Computed values

At the PBE level, rhombohedral Sc4In3N7 (#166) ((0001)-plane biaxial strain: +1%) shows an average volume per atom of 12.3 A^3/atom.
At the PET-OMat-S (machine-learned potential) level, cubic V6CoNi (#200) (under uniaxial strain of +1% in the [001] direction) shows an average volume per atom of 12.7 A^3/atom.
In experiments on unstrained Al2Cu (I4/mcm), the volume is 14.96 Å³/atom (diffraction). According to PBE, tetragonal Al2Cu (#139) (under uniaxial strain of -2% in the [100] direction) has an average volume per atom of 14.6 A^3/atom.
Experimentally, SrFCl (P4/nmm) has a volume of 19.74 Å³/atom (diffraction). According to SevenNet-l3i5 (machine-learned potential), SrFCl (P4/nmm) has an average volume per atom of 20.4 A^3/atom.
At the WC level, PbSnTe2 (P4/mmm) shows an average volume per atom of 32.2 A^3/atom.
According to MACE-MPA-0 (machine-learned potential), orthorhombic barium tungsten oxide (BaWO4) (#63) has an average volume per atom of 15.3 A^3/atom.
At the PBE+D3(BJ) level, W2Se3S (Cm) (+1.5% biaxial strain in the (100) plane) shows an average volume per atom of 19.7 A^3/atom.
At the PBEsol level, orthorhombic TiNbO4 (#65) (under uniaxial strain of -2.25% in the [100] direction) shows an average volume per atom of 10.8 A^3/atom.
According to r2SCAN, half-Heusler MgCuBi has an average volume per atom of 21.5 A^3/atom.
According to MACE-MPA-0+D3(BJ) (machine-learned potential), tetragonal Yb2SO (#123) ((001)-plane biaxial strain: +2%) has an average volume per atom of 18.0 A^3/atom.
At the MACE-MPA-0 (machine-learned potential) level, monoclinic SnSi2O6 (#5) ((010)-plane biaxial strain: -2.4%) shows an average volume per atom of 14.3 A^3/atom.
At the LDA+SOC level, AcH2 (Fm-3m) (-2.25% uniaxial strain along [111]) shows an average volume per atom of 16.0 A^3/atom.
At the GFN1-xTB (tight binding) level, tetragonal ordered Ge0.8Si0.2 (#119) shows an average volume per atom of 23.9 A^3/atom.
According to PBEsol, cubic IrNiSi (#216) has an average volume per atom of 13.8 A^3/atom.
At the MACE-MPA-0+D3(BJ) (machine-learned potential) level, trigonal ordered GaP0.5As0.5 (#156) ((0001)-plane biaxial strain: +2.4%) shows an average volume per atom of 22.4 A^3/atom.
According to PBEsol, trigonal Hf5ZrC2N4 (#164) has an average volume per atom of 11.7 A^3/atom.
According to PBEsol, orthorhombic ordered Ga0.5Al0.5P (#46) has an average volume per atom of 20.3 A^3/atom.
At the PBEsol level, hexagonal Ta2NbN3 (#174) ((10-10)-plane biaxial strain: +1%) shows an average volume per atom of 11.4 A^3/atom.
According to SevenNet-0+D3(BJ) (machine-learned potential), Ga4TeSe3 (P3m1) has an average volume per atom of 25.9 A^3/atom.
According to rev-vdW-DF2, orthorhombic MgGeO2 (#62) has an average volume per atom of 13.7 A^3/atom.
When WP (Pnma) at ambient pressure is measured, the volume is 14.39 Å³/atom (diffraction). At the PBE level, hexagonal tungsten monophosphide (WP) (#187) (at 2.5 GPa) shows an average volume per atom of 14.5 A^3/atom.
According to GFN1-xTB (tight binding), orthorhombic ordered Hf0.25Ti0.75O2 (#71) (under uniaxial strain of +1% in the [010] direction) has an average volume per atom of 9.8 A^3/atom.
At the SevenNet-l3i5 (machine-learned potential) level, Ti3Ni3Ga2B (Amm2) (-1% biaxial strain in the (001) plane) (remark: doubtful: it relaxed to a cell whose proportions differ from the given one's by over 8%) shows an average volume per atom of 13.0 A^3/atom.
At the SevenNet-0 (machine-learned potential) level, rhombohedral AlAg (#166) shows an average volume per atom of 17.0 A^3/atom.
When unstrained Mo5B2Si (I4/mcm) is measured, the volume is 12.47 Å³/atom (diffraction). According to PBEsol, tetragonal Mo5B2Si (#140) ((001)-plane biaxial strain: -2.4%) has an average volume per atom of 12.1 A^3/atom.
According to MACE-MPA-0 (machine-learned potential), CaCNSb (R3m) has an average volume per atom of 21.9 A^3/atom.
Measurements on CaTiO3 (Pnma) find a volume of 11.18 Å³/atom (298 K, diffraction). According to PBEsol, cubic calcium titanium oxide has an average volume per atom of 11.4 A^3/atom.
According to GFN1-xTB (tight binding), monoclinic WSSe (#8) ((100)-plane biaxial strain: +1.6%) has an average volume per atom of 18.4 A^3/atom.
At the PBE level, tetragonal KZn2Ga2 (#129) shows an average volume per atom of 22.2 A^3/atom.
At the PBE level, orthorhombic Ba2Sn (#62) shows an average volume per atom of 44.8 A^3/atom.
According to r2SCAN, cubic Au8S (#216) (at 2 GPa) has an average volume per atom of 19.4 A^3/atom.
According to PBE, rhombohedral RhCu5Al2 (#166) has an average volume per atom of 12.9 A^3/atom.